Crystal; Symmetry; System; Method; Volume [Å³/atom]; observed
PtAl3; No. 63; -; GGA-PBEsol; 15.0; -
HfMoTi2N4; Pmm2; -; OFR2; 10.0; -
TiRh2Ga; No. 139; -; GGA-PBEsol; 13.8; -
Cr2Mn; No. 63; +1.6% biaxial strain in the (010) plane; MEAM (force field); 12.4; -
AsSeBr; P3m1; -; PET-OMat-S+D3(BJ) (machine-learned potential); 25.8; -
Ir4Ni; No. 71; -; HSE; 13.4; -
Nb2RuMo; Pmmm; -; LDA; 15.4; -
FrKAg2Te2; No. 164; -; HSE; 35.9; -
CaWO4; I41/a; -; SOGGA; 12.8; volume 13.02 Å³/atom (298 K, diffraction)
zircon-type ScVO4; I41/amd; -; optB88-vdW; 11.9; volume 11.79 Å³/atom (296 K, diffraction)
MgCd3SSe3; No. 160; -; r²SCAN; 27.3; -
AlSbO4; P2/c; -; SevenNet-l3i5 (machine-learned potential); 10.3; -
CaZn2GaSi; I-4m2; -; GGA-PBEsol; 17.9; -
A15 Mo3Ga; Pm-3n; -; LDA; 14.5; volume 15.11 Å³/atom (300 K, diffraction)
Fr2Li3Br5; C2/m; -; r2SCAN+D3(BJ)-ATM; 31.7; -
GaAl2B2As5; No. 44; -; PET-OMAD-S (machine-learned potential); 18.8; -